LDA run on monoclinic PtSeTe [Cm], antimony-on-tellurium substitution (site 1 of 3), 1/9 substitution (remark: doubtful: it includes the strain energy of another functional's geometry) finished: ΔE_sub = 0.00 eV
PBEsol run on monoclinic Pb2K3CsO6 [Pm] finished: ΔEf = -1.28 eV/atom
PET-MAD-S 1.6 (machine-learned potential) run on trigonal tellurium finished: average volume per atom = 36.5 Å^3/atom; vs measured: volume = 33.94 Å³/atom (diffraction)
SevenNet-0+D3(BJ) (machine-learned potential) run on monoclinic BiSb3S3Te3 [Cm], two-dimensional (2D) nanosheet, 2 ML finished: cleavage energy = 0.43 J m⁻²
PBE run on monoclinic Ge2ScBiSeTe4 [Cm] (remark: doubtful: it includes the strain energy of another functional's geometry) finished: ΔEf = -0.41 eV/atom
PBEsol run on Cd4HgTe5 [Imm2] finished: isotropic shear modulus μ (Hill approximation) = 14.11 GPa, VRH-averaged elastic modulus E = 37.95 GPa, Poisson's ratio (Hill) = 0.345, longitudinal wave velocity of the polycrystalline aggregate = 3.098 km s⁻¹, aggregate shear-wave velocity VS = 1.507 km s⁻¹
r2SCAN run on triclinic PbSnSi3Ge5 [P1] finished: ΔEf = 0.09 eV/atom
PBE run on monoclinic HfTiO4 (hafnium titanate) [C2/m], (100) surface plane, 12.2 Å thick film finished: calculated minimum direct energy gap = 2.311 eV